Computed values

LaGaSi (Pmmm) by MACE-MPA-0 (machine-learned potential) -> V/N 22.5 Å3/atom
HfZrMo4 (F-43m) by r²SCAN -> density of states within about 0.2 eV of the Fermi energy 0.503 states/eV per atom, orientationally averaged unscreened plasma frequency 5.129 eV, directionally averaged resistivity–mean free path product 12.02 10⁻¹⁶ Ω m²
Mg₅PdIn (P4/mmm) by BLYP -> density of states within about 0.2 eV of the Fermi energy 0.355 states/eV per atom
TiNbPt₆ (P4/mmm) by HSE -> V/N 15.2 Å3/atom
Hf2MnRh (P4/mmm) by rSCAN (remark: doubtful) -> Fermi-surface average of vF 3.210 10⁵ m/s
Zr₂Rh₃Si (R3̄m) by GGA-PBEsol -> stiffness matrix element C33 357.3 GPa, stiffness matrix element C44 57.30 GPa, orientationally averaged unscreened plasma frequency 4.601 eV, bare in-plane plasma frequency ωp,ab 3.605 eV, ħω_p,c 6.124 eV, directionally averaged resistivity–mean free path product 11.42 10⁻¹⁶ Ω m²
ordered Sc₀.₅In₀.₅N (P4mm) by GGA-PBEsol -> formation energy -0.90 eV per atom
Mo2Ge (P-3m1) by r²SCAN -> volumetric mass density 9.562 g/cm3, average nearest-neighbour interatomic distance 2.687 Å, a 4.392 Å, c-axis length 2.750 Å, mean distance between the germanium site and the 14 closest atoms 2.886 Å
L10 FePt (P4/mmm) by MEAM (force field) -> V/N 13.3 Å3/atom; vs lab value: volume = 13.80 Å³/atom (diffraction)
W₂SnS₅Te (Cm) by HSE -> theoretical energy band gap 0.76 eV
Nb₂MoZn (P4/mmm) by BEEF-vdW -> frequency of the lowest Γ-point optical mode (negative values denote imaginary frequencies) 135.5 1/cm
Ag₃UO₄ (I4/mmm) by r²SCAN+SOC -> largest atomic spin magnetic moment 1.046 μ_B, max. abs. orbital moment on a single atom 0.505 μ_B
Li₂GeF₆ (P3̄1m) by TM -> V/N 9.5 Å3/atom; vs lab value: Li2GeF6 (P321): volume = 10.48 Å³/atom (diffraction)
Ca2Ge4AsP3 (Pm), +4.5% shear strain between [010] and [001] by r²SCAN+rVV10 -> frequency of the lowest Γ-point optical mode (negative values denote imaginary frequencies) 67.69 1/cm
Hf2ZrN2 (R3m) by PET-MAD-S 1.6 (machine-learned potential) -> frequency of the lowest Γ-point optical mode (negative values denote imaginary frequencies) 74.24 1/cm
Zn5S2SeTe2 (R3m) by GGA-PBEsol -> frequency of the lowest Γ-point optical mode (negative values denote imaginary frequencies) 32.99 1/cm